DFT results

According to r2SCAN+rVV10, CoNiGe(100) in Pmc21, #26 (9.4 Å slab) has a magnetic moment per atom of 0.51 Bohr magnetons per atom.
At the DFT-PBEsol level, NiTaO4(110) in I41md, #109 (7.0 Å slab) shows a magnetic moment per atom of 0.17 Bohr magnetons per atom.
According to PBEsol+SOC, CeAl in Cmcm, #63 has a magnetic moment per atom of 0.24 Bohr magnetons per atom. Experimentally, it has a saturation moment per atom of 0.8 μB (in a saturating field, 2 K, magnetisation at 140 kOe).
According to DFT-PBEsol, the (110) surface of Co2Ni3Al2 in C2/m (9.8 Å film) has a magnetic moment per atom of 0.42 Bohr magnetons per atom.